Crystal & Symmetry & System & Functional & Remark & Result & experimental value \\
\hline
FeHg13 & C2/m & - & DFT-PBEsol & - & mean distance from the Hg site to its first shell of neighbours 3.273 Å & - \\
PbZnS2 & P3m1 & - & DFT (LDA) & - & hole mass (harmonic mean over directions) 0.486 m_e; elastic constant C11 84.31 GPa; elastic constant C12 36.82 GPa; elastic constant C13 25.59 GPa; elastic constant C33 68.00 GPa & - \\
B2NP & P3m1 & - & DFT-PBE & - & volume 8.8 Å³/atom & - \\
TiZrHf$_{2}$O$_{8}$ & Pm & - & SevenNet-l3i5 (machine-learned potential) & - & formation energy -3.32 eV/atom & - \\
HfZrSe2Te2 & Pm & - & DFT (LDA) & doubtful: it includes the strain energy of another functional's geometry & formation energy -1.10 eV/atom & - \\
Al$_{2}$In$_{3}$As$_{2}$Sb$_{3}$ & Imm2 & - & PET-OMat-S (machine-learned potential) & - & volume 31.1 Å³/atom & - \\
palladium ditelluride & Pbca & - & vdW-DF-cx & doubtful: it includes the strain energy of another functional's geometry & energy relative to the pyrite structure -4.810 meV/atom & - \\
CdCaS$_{2}$O$_{8}$ & Amm2 & +1.2% axial strain in the [100] direction & SevenNet-0 (machine-learned potential) & - & energy relative to the unstrained cell 0.624 meV/atom; uniaxial stress, positive in tension 1.253 GPa & - \\
InY$_{2}$N$_{3}$ & P$\bar{3}$m1 & +1% axial strain in the [0001] direction & DFT (LDA) & - & energy relative to the unstrained cell 1.171 meV/atom; uniaxial stress, positive in tension 2.950 GPa & - \\
Cd2HgF6 & P-3m1 & - & rSCAN & - & hole mass (harmonic mean over directions) 2.904 m_e & - \\
FeMn$_{2}$CSn & P4/mmm & +1.5% axial strain in the [100] direction & DFT-PBEsol & - & density of states within about 0.2 eV of the Fermi level 0.881 states/eV per atom; spin polarisation near the Fermi level -17.23 %; largest spin moment on one atom 1.563 μB & - \\
SiGe & P$\bar{6}$m2 & +2.4% isotropic strain within the (10$\bar{1}$0) plane & Tersoff (force field) & without LO-TO splitting & highest zone-center phonon 493 cm-1 & Si0.5Ge0.5 (diamond-type random alloy, Fd-3m): highest zone-centre phonon = 490 cm⁻¹ (film, 300 K, Raman scattering) \\